Computed values

Q: What does DFT-PBEsol give for V3PN (Cmcm) (compare: mixture)?
A: The volume in PBEsol is 10.79 Å³ per atom and the formation energy in PBEsol is -1.088 eV per atom.

Q: What does DFT-PBEsol give for NbIrGe (Pnma) (compare: structure)?
A: The volume in PBEsol is 15.36 Å³ per atom and the formation energy in PBEsol is -0.575 eV per atom.
In the lab, it shows a volume of 15.52 Å³/atom (diffraction).

Q: What does DFT-PBEsol give for Au2Gd4O9 (Pbcn) (compare: elements)?
A: The volume in PBEsol is 13.50 Å³ per atom, the formation energy in PBEsol is -2.476 eV per atom and the largest moment on an atom in PBEsol is 6.78 μB.
Measurements on Au2Gd4O9 (Pbcn) find a volume of 14.50 Å³/atom (diffraction).

Task: estimate the DFT-PBEsol result for ZnBaOTe (P6_3mc) (compare: mixture).
Answer: volume in PBEsol 25.01 Å³ per atom and formation energy in PBEsol -1.661 eV per atom

Q: What does DFT-PBEsol give for Ga7Cu2Rh (P4/mnc) (compare: mixture)?
A: The volume in PBEsol is 15.16 Å³ per atom and the formation energy in PBEsol is -0.245 eV per atom.

Task: estimate the DFT-PBEsol result for Zn4YCa3 (P4/mmm) (compare: mixture).
Answer: volume in PBEsol 23.10 Å³ per atom and formation energy in PBEsol -0.250 eV per atom

Task: estimate the DFT-PBEsol result for palmierite-type Nb2Ba3O8 (compare: mixture).
Answer: volume in PBEsol 16.98 Å³ per atom and formation energy in PBEsol -2.955 eV per atom
When it is measured, the volume is 17.29 Å³/atom (diffraction).

Q: What does DFT-PBEsol give for Al3Ca3N5 (P-1) (compare: mixture)?
A: The volume in PBEsol is 13.08 Å³ per atom and the formation energy in PBEsol is -1.272 eV per atom.

Q: What does DFT-PBEsol give for TiHf4C5 (R-3m) (compare: mixture)?
A: The volume in PBEsol is 11.77 Å³ per atom and the formation energy in PBEsol is -0.950 eV per atom.

Task: estimate the DFT-PBEsol result for rock-salt TiN (Fm-3m) (compare: elements).
Answer: volume in PBEsol 9.29 Å³ per atom and formation energy in PBEsol -1.920 eV per atom
As measured, TiN (Fm-3m) has a volume of 9.49 Å³/atom (diffraction) and a formation enthalpy of -1.7508 eV/atom (298 K).

Q: What does DFT-PBEsol give for PdHfMg (P4/nmm) (compare: mixture)?
A: The volume in PBEsol is 18.11 Å³ per atom and the formation energy in PBEsol is -0.532 eV per atom.

Q: What does DFT-PBEsol give for ScGe2 (Cmcm) (compare: mixture)?
A: The volume in PBEsol is 17.78 Å³ per atom and the formation energy in PBEsol is -0.658 eV per atom.